First-principles data

Within HSE, ScGa2 (space group #191) is found to have a D(E) averaged from about 0.2 eV below to about 0.2 eV above EF of 0.289 states/eV per atom and an average electron speed at the Fermi level of 7.881 10⁵ m/s.

GaAlB6N8 (space group Pmm2) (at 1 GPa) was studied in HSE, where its theoretical Eg equals 3.55 eV.

Within PET-OMat-S (machine-learned potential), wurtzite AlSb is found to have a modulus of rigidity (Hill average) of 28.14 GPa, an E_Hill of 70.38 GPa, an energy difference ΔE with respect to the Pa-3 phase of -107.5 meV per atom, a Voigt-Reuss-Hill Poisson ratio ν_VRH of 0.251, a theoretical Vickers hardness (Hv, empirical model) of 4.249 GPa and a longitudinal wave speed cL in a polycrystal of 4.549 km s⁻¹. In the lab, AlSb (F-43m) shows a shear modulus of 32.5 GPa (isotropic average), a Poisson's ratio of 0.268 (isotropic average of measured elastic constants), a Knoop hardness of 400 kgf/mm² and a longitudinal speed of sound of 4.91 km/s. In the lab, AlSb (zincblende, F-43m) shows a Young's modulus of 79.4 GPa (isotropic polycrystal average).

YOs2Ge2 (space group #139) was studied in HSE, where its V/N equals 17.7 Å³ per atom.

Within GGA-PBEsol, HfNiSi3 (space group #10) is found to have a D(E) averaged from about 0.2 eV below to about 0.2 eV above EF of 0.185 states/eV per atom, a modulus of rigidity (Hill average) of 93.39 GPa, an E_Hill of 235.0 GPa, a Voigt-Reuss-Hill Poisson ratio ν_VRH of 0.258, a longitudinal wave speed cL in a polycrystal of 6.251 km s⁻¹ and a vt (polycrystal) of 3.568 km s⁻¹.

Within GGA-PBEsol, Ge6Se5Te (space group #12) (at 4 GPa) is found to have a theoretical Eg of 0.00 eV.

Within PET-OMat-S (machine-learned potential), Ag2HgSiSe3Te (space group #8) ((010) biaxial strain, ε = +1.5%) is found to have a V/N of 28.5 Å³ per atom.

Within PBEsol+SOC, Co3Al2Si (space group #123) ((110)-layered antiferromagnetic order) is found to have a total magnetic moment per atom of 0.00 μB/atom.